First-principles data

With r2SCAN, we obtain for 4H-SiC in P63mc (remark: doubtful: it includes the strain energy of another functional's geometry) a structural energy difference relative to the R3m form of 0.14 meV atom⁻¹. With SCAN, we obtain for cubic ReO3 in Pm-3m (at 10 GPa) a mean atomic volume of 12.6 Å³/atom. In experiments on ReO3 (Pm-3m) at ambient pressure, the volume is 13.02 Å³/atom (diffraction). Calculations on Nb4S3Te5 in Pm with r2SCAN yield an electronic density of states near the Fermi level (within about 0.4 eV) of 0.533 states/eV per atom. Calculations on In5CuS4Se4 in Cmm2 with RPBE (remark: doubtful: it includes the strain energy of another functional's geometry) yield a formation enthalpy of -0.47 eV atom⁻¹. Calculations on AuAg3 in Cmmm with EAM (force field) yield a lowest zone-centre optic mode frequency (negative when imaginary) of 61.51 cm-1. Calculations on Al2InSc2N5 in C2/m (under biaxial strain of -0.5% in the (010) plane) with PET-OMat-S (machine-learned potential) yield a mean atomic volume of 10.6 Å³/atom. Calculations on Nb2TaHfC4 in P-6m2 (uniaxial strain ∥ [0001]: -2.25%, transverse dimensions constant) with PBEsol yield a theoretical bandgap of 0.00 eV. Calculations on Mg2ZnSSe2 in I-4m2 with PBE yield a theoretical minimum direct band gap of 2.047 eV. With PBE, we obtain for Sb2GaP3 in P3m1 (remark: without LO-TO splitting) an ω_max(Γ) of 388 cm-1. Calculations on ZrCo2SrO6 in P4/mmm (P = 12 GPa) with PBE (remark: doubtful) yield an electronic density of states near the Fermi level (within about 0.2 eV) of 0.308 states/eV per atom. With r2SCAN, we obtain for Ni3PtSi4 in Pm (under biaxial strain of +0.75% in the (001) plane) a longest Pt bond length in the first coordination shell of 2.775 Å and a lattice strain perpendicular to the (001) planes of -0.697 %. Calculations on Mo3Si5C8 in P3m1 with LDA yield an electronic density of states near the Fermi level (within about 0.4 eV) of 0.396 states/eV per atom. Calculations on ZrTiPb2O6 in Fm-3m with PBE yield a mean atomic volume of 13.5 Å³/atom. With r2SCAN, we obtain for AlPb2TaO6 in Pmm2 (remark: doubtful) a me* of 0.46 m₀. Calculations on a free-standing 2D crystal of SnPbCl4 (uniaxial ε = +2% along the shortest lattice translation) with PBE yield a lattice parameter along the a axis of 4.425 Å, a b-axis length of 7.470 Å, an average nearest-neighbor distance ⟨dNN⟩ of 2.901 Å, a z_max − z_min of the atomic positions of 2.957 Å, a shortest Sn–X distance (X in the first shell) of 2.885 Å and a longest Sn bond length in the first coordination shell of 2.910 Å. With PBE, we obtain for PtRu2Pd3Si3 in Amm2 a theoretical bandgap of 0.00 eV.